Within PET-OMat-S (machine-learned potential), HfTi4N5 in Immm is found to have a modulus of rigidity (Hill average) of 150.7 GPa, a modulus of elasticity (Hill average) of 379.4 GPa, a VRH Poisson's ratio of 0.259, an isotropic aggregate V_P of 8.000 km s⁻¹, a v_t (polycrystal) of 4.562 km s⁻¹ and a Debye temperature derived from elastic moduli of 698.5 K. Experimentally, Ti0.8Hf0.2N (alloy, Fm-3m) has a Young's modulus of 447 GPa (film, Berkovich nanoindentation).

Within r²SCAN, Cs2BaCd2S4 in C2/m is found to have a modulus of rigidity (Hill average) of 12.99 GPa, a modulus of elasticity (Hill average) of 32.75 GPa, a VRH Poisson's ratio of 0.261, an isotropic aggregate V_P of 3.059 km s⁻¹, a v_t (polycrystal) of 1.740 km s⁻¹ and a Debye temperature derived from elastic moduli of 180.4 K.

Within PET-OMAD-S (machine-learned potential), Pt12Sn3Pb in Im-3m is found to have a modulus of rigidity (Hill average) of 56.31 GPa, a modulus of elasticity (Hill average) of 154.4 GPa, a highest Gamma-point phonon wavenumber of the calculated cell of 168.9 cm-1, an energy relative to the composition-weighted average of Pt3Sn and Pt3Pb in their Pm-3m forms of 0.268 meV/atom, a VRH Poisson's ratio of 0.371 and an isotropic aggregate V_P of 3.842 km s⁻¹.

Ag6Cu in R-3 was studied in PET-OMAD-S (machine-learned potential), where its modulus of rigidity (Hill average) equals 35.87 GPa, its modulus of elasticity (Hill average) equals 97.56 GPa, its elastic stiffness c11 equals 175.2 GPa, its elastic stiffness c12 equals 92.21 GPa, its elastic stiffness c13 equals 81.20 GPa and its elastic stiffness c33 equals 186.2 GPa.